Computed values

PET-OMAD-S (machine-learned potential) run on Ta2PSbS2 [Cm] finished: volume = 18.6 Å³/atom
DFT (r2SCAN) run on Ti3C2Si MAX phase, uniaxial [1-100] strain of -0.5% finished: volume = 12.0 Å³/atom; vs measured: unstrained Ti3C2Si (P63/mmc): volume = 12.06 Å³/atom (diffraction)